First-principles data

With HSE06+D3, we obtain for SrYScTe4 (Pnma) a calculated min. direct gap of 1.05 eV, a calculated fundamental gap including spin–orbit effects of 0.85 eV, a volumetric mass density of 5.65 g/cc and an energy relative to competing phases of 6 meV/atom.

Calculations on AlCuO2 (I-42d) with HSE yield a calculated min. direct gap of 1.64 eV, a volumetric mass density of 4.61 g/cc and an energy relative to competing phases of 155 meV/atom. Experimentally, AlCuO2 (rhombohedral, R-3m) has a density of 5.104 g/cm³ (X-ray).

With HSE, we obtain for M'-type TaYO4 a calculated min. direct gap of 6.11 eV and a calculated fundamental gap including spin–orbit effects of 5.68 eV. When TaYO4 (P2/c) is measured, the optical gap is 5.1 eV (at an unstated temperature, from absorption and luminescence, on a powder). When TaYO4 (C2/c) is measured, the optical gap is 5.0 eV (single crystal, absorption edge from Tauc plots of polarized transmittance).

With r²SCAN, we obtain for Ba3NbO6 (P1) a calculated min. direct gap of 1.19 eV and a calculated fundamental gap including spin–orbit effects of 1.13 eV.

Calculations on Ta2SrBa3O9 (P-3m1) with HSE yield a calculated min. direct gap of 5.12 eV, a calculated fundamental gap including spin–orbit effects of 4.96 eV, a volumetric mass density of 7.15 g/cc and an energy relative to competing phases of 14 meV/atom.

Calculations on GaTeCl (Pnnm) with HSE yield a calculated min. direct gap of 3.16 eV.

With vdW-DF-cx, we obtain for Sb3AsS6 (Pmc2_1) a calculated min. direct gap of 0.94 eV.

With HSE, we obtain for WBaO4 (P2_1/c) a calculated min. direct gap of 5.18 eV.

With HSE, we obtain for BeCd4Se5 (I-4) a calculated min. direct gap of 1.93 eV and a calculated fundamental gap including spin–orbit effects of 1.79 eV.

Calculations on Li2SiS3 (Cmc21) with HSE yield a calculated min. direct gap of 4.36 eV, a volumetric mass density of 1.96 g/cc and an energy relative to competing phases of 3 meV/atom. Experiment gives it a density of 1.97 g/cm³ (equilibrium orthorhombic, calculated from lattice parameters).

With HSE, we obtain for ZnCs3Br5 (I4/mcm) a calculated min. direct gap of 5.08 eV and a calculated fundamental gap including spin–orbit effects of 4.91 eV.

Calculations on SrTa2O6 (Pbam) with r²SCAN yield a calculated min. direct gap of 4.16 eV. When SrTa2O6 (orthorhombic, Pnma) is measured, the band gap is 4.4 eV.